Q: What does DFT-r2SCAN give for Pd2LaGeSi [I4mm, tetragonal] (on the lattice of LaCu2GeSi) (remark: without LO-TO splitting)?
A: The maximum zone-center phonon frequency (no LO-TO splitting) is 361 cm^-1.

Task: estimate the vdW-DF-C09 result for Zn3Cu2 [R-3m, rhombohedral].
Answer: density of states within about 0.2 eV of the Fermi energy 0.209 states/eV per atom

Task: estimate the DFT-r2SCAN result for GaAgZr [C2/m, monoclinic].
Answer: density of states within about 0.2 eV of the Fermi energy 0.564 states/eV per atom, direction-averaged Drude plasma frequency 3.421 eV and direction-averaged ρλ 17.72 10⁻¹⁶ Ω m²

In the lab, unstrained Ca2SiO4 (P21/c) shows a volume of 12.32 Å³/atom (diffraction).
Q: What does DFT-PBEsol give for K2NiF4-type Ca2SiO4 [I4/mmm] (+1% biaxial strain in the (100) plane)?
A: The atomic volume is 10.7 Å³/atom.

Task: estimate the DFT (LDA) result for Ba2N2Br [C2/c, monoclinic] (-2.4% uniaxial strain along [100]).
Answer: density of states within about 0.2 eV of the Fermi energy 0.466 states/eV per atom

Q: What does DFT-r2SCAN give for NiAs-type BaO [P6_3/mmc, hexagonal] (+2% biaxial strain in the (10-10) plane, other dimensions held)?
A: The energy relative to the unstrained structure is 7.955 meV per atom and the average in-plane stress (σ_xx + σ_yy)/2 (tensile > 0) is 3.272 GPa.

Task: estimate the DFT-r2SCAN result for Mo2Nb [Cmcm, orthorhombic] (at 6 GPa).
Answer: distance from Nb to its farthest first-shell neighbor 2.787 Å and volume change -2.364 %

Task: estimate the PET-MAD-S 1.6 (machine-learned potential) result for CsLiGeF6 [P312].
Answer: incompressibility 29 GPa

Q: What does DFT-PBEsol give for PdSb2 [Pnnm, orthorhombic]?
A: The incompressibility is 98 GPa.

Task: estimate the DFT-r2SCAN result for Cu2Ni3 [R-3m, rhombohedral] (at 8 GPa).
Answer: lattice parameter a 2.446 Å, length of lattice vector c 30.17 Å, volumetric mass density 9.662 g/cm³, mean nearest-neighbour distance 2.435 Å and mean distance d_avg of the 12 nearest atoms from the Ni site 2.448 Å

Task: estimate the DFT-PBEsol result for K2ZrTaO6 [Fm-3m] (remark: doubtful).
Answer: electron-phonon resistivity at 300 K 38.6 μΩ cm

Q: What does PET-MAD-S 1.6 (machine-learned potential) give for Fr2AsCl5 [I4mm, tetragonal] (+0.75% biaxial strain in the (001) plane)?
A: The energy relative to the unstrained structure is 0.641 meV per atom and the average in-plane stress (σ_xx + σ_yy)/2 (tensile > 0) is 0.431 GPa.